{"compound": "BaGa4", "space_group": "I4/mmm", "system": "(100) surface, 9.1 Å film", "method": "HSE06", "remark": "doubtful: it includes the strain energy of another functional's geometry", "surface energy [J/m2]": 0.74}
{"compound": "(010)-oriented Ta2SnO6 surface", "space_group": "C2/m, monoclinic", "system": "3.8 Å thick", "method": "HISS", "calculated smallest direct gap [eV]": 3.382}
{"compound": "(110)-oriented RuFe2Al3 surface", "space_group": "P4/mmm, tetragonal", "system": "4.1 Å thick", "method": "r2SCAN", "remark": "doubtful: it includes the strain energy of another functional's geometry", "surface energy [J/m2]": 1.76}
{"compound": "strontium iodide (SrI2)", "space_group": "R-3m, rhombohedral", "method": "HSE06+D3", "mean electron effective mass [m_e]": 0.65}
{"compound": "(11-20)-oriented CdHgSSe surface", "space_group": "P3m1, trigonal", "system": "6.4 Å thick", "method": "LDA", "electron affinity [eV]": 4.12}
{"compound": "Cd4HgZnTe6", "space_group": "R3, rhombohedral", "method": "HSE06", "calculated widest gap near the Fermi level [eV]": 1.270, "calculated gap between filled and empty levels [eV]": 1.270}
{"compound": "ZrSnS4", "space_group": "Cm, monoclinic", "system": "two-dimensional (2D) nanosheet, 1 layer thick", "method": "LDA", "ionization energy [eV]": 6.70}
{"compound": "SnTeS4", "system": "Bi substituting for Sn in a sheet, 1 in 12", "method": "PBEsol", "remark": "doubtful", "net spin moment of the cell [μB]": 0.957}
{"compound": "quaternary Heusler MnRhCoSn", "method": "LDA", "net magnetic moment [μB/atom]": 1.24, "experiment": "saturation moment per atom = 1.208 μB (5 K, SQUID magnetometry)"}
{"compound": "(10-10)-oriented Ca3ZnAl3Ge2 surface", "space_group": "P-62m, hexagonal", "system": "12.1 Å thick", "method": "optB88-vdW", "surface energy [J/m2]": 0.96}
{"compound": "Sr3MgIn", "space_group": "Cmcm, orthorhombic", "method": "LDA", "density of states within about 0.2 eV of the Fermi level [states/eV per atom]": 0.737}
{"compound": "Zr5Te4", "space_group": "I4/m, tetragonal", "method": "PBEsol", "volume [Å³/atom]": 24.3, "experiment": "volume = 24.74 Å³/atom (293 K, diffraction)"}